DFT results

Ag5Al (P4/mmm), external pressure of 1.5 GPa by WC → computed VBM–CBM gap 0.00 eV
MgCu2S2 (P-3m1) by r2SCAN → formation enthalpy -0.76 eV/atom
NaMgAgF6 (P312) by SevenNet-l3i5 (machine-learned potential) → incompressibility 34 GPa
kotulskite (PdTe), +2.4% (10-10) biaxial strain by r2SCAN → volume 22.1 Å³/atom [measured: unstrained PdTe (P63/mmc): volume = 21.17 Å³/atom (diffraction)]
SnSi2 (I41/amd) by PET-MAD-S 1.6 (machine-learned potential) → volume 24.6 Å³/atom
ZrSe2Br2 (C2/m) by evGW@r2SCAN → computed smallest valence-to-conduction band gap at the same k-point 2.896 eV
HfNbFe (Imma), in the unit cell of TaNbFe by PBEsol+SOC → density of states N(E) averaged over approximately EF ± 0.2 eV 0.817 states/eV per atom
In2AlGaP2Sb2 (Cm), -2.4% (010) biaxial strain, out-of-plane dimension fixed by PET-MAD-S 1.6 (machine-learned potential) (remark: without LO-TO splitting) → maximum zone-center phonon frequency (no LO-TO splitting) 392 1/cm
Sc2InN3 (P-3m1), external pressure of 8 GPa by mBEEF → volume 11.5 Å³/atom
In2Ga3N5 (I-4m2) by HSE06 → computed smallest valence-to-conduction band gap at the same k-point 1.568 eV [measured: In2Ga3N5 (alloy, P63mc): band gap = 2.05 eV (film, optical transmission)]
Si4C3Ge (P-43m), external pressure of 6 GPa by HSEsol → density of states N(E) averaged over approximately EF ± 0.2 eV 0.070 states/eV per atom
Sc4CS3 (I4/mmm) by r2SCAN+SOC → volume 16.6 Å³/atom